{"formula": "Sr2Au3AlPb4", "sg": "P-4m2, tetragonal", "xc": "DFT-PBEsol", "atomic volume [Å³/atom]": 26.6}
{"formula": "Ti2InAl", "sg": "P4/mmm, tetragonal", "case": "ε_biax = +0.8% in the (100) plane", "xc": "r2SCAN+SOC", "atomic volume [Å³/atom]": 17.7}
{"formula": "MnFe14Si", "sg": "Cmmm, orthorhombic", "xc": "PET-OMat-S (machine-learned potential)", "atomic volume [Å³/atom]": 11.3}
{"formula": "TaNbSn2Se6Te2", "sg": "P3m1, trigonal", "xc": "rVV10", "atomic volume [Å³/atom]": 26.2}
{"formula": "Ti2Pt3", "sg": "Cmcm", "case": "+0.8% uniaxial strain along [001]", "xc": "DFT-PBEsol", "atomic volume [Å³/atom]": 15.3}
{"formula": "BaCaTaNbO6", "sg": "F-43m", "xc": "MACE-MPA-0 (machine-learned potential)", "atomic volume [Å³/atom]": 13.6}
{"formula": "AlNb4Mo5", "sg": "P4/mmm, tetragonal", "xc": "DFT-PBEsol", "atomic volume [Å³/atom]": 16.0}
{"formula": "orthorhombic perovskite sodium tantalate", "sg": "Pnma, orthorhombic", "xc": "MACE-MPA-0+D3(BJ) (machine-learned potential)", "atomic volume [Å³/atom]": 11.9, "lab value": "volume 11.74 Å³/atom (diffraction)"}
{"formula": "Ti3Co2Ga3", "sg": "P-62m, hexagonal", "xc": "DFT-PBEsol", "atomic volume [Å³/atom]": 13.9}
{"formula": "Co3Pt2Pd2Ni", "sg": "P-4m2", "xc": "EAM (force field)", "atomic volume [Å³/atom]": 12.9}
{"formula": "InGeSb", "sg": "Cm, monoclinic", "xc": "HISS", "atomic volume [Å³/atom]": 24.5}
{"formula": "Ga5N3PAs", "sg": "Imm2, orthorhombic", "xc": "DFT-PBEsol", "atomic volume [Å³/atom]": 14.8}
{"formula": "MgRhCo2C", "sg": "P4/mmm, tetragonal", "case": "ε_biax = +0.75% in the (001) plane", "xc": "SevenNet-0 (machine-learned potential)", "atomic volume [Å³/atom]": 11.9}
{"formula": "In2TiF6", "sg": "C2/m, monoclinic", "xc": "WC", "atomic volume [Å³/atom]": 17.2}
{"formula": "MgCdHg2Se4", "sg": "P3m1, trigonal", "case": "P3m1 configuration, 40% heteroatomic pairs", "xc": "PET-OMat-S (machine-learned potential)", "atomic volume [Å³/atom]": 29.6}
{"formula": "AuPd2CuSn2", "sg": "P3m1, trigonal", "xc": "PET-OMat-S (machine-learned potential)", "atomic volume [Å³/atom]": 17.6}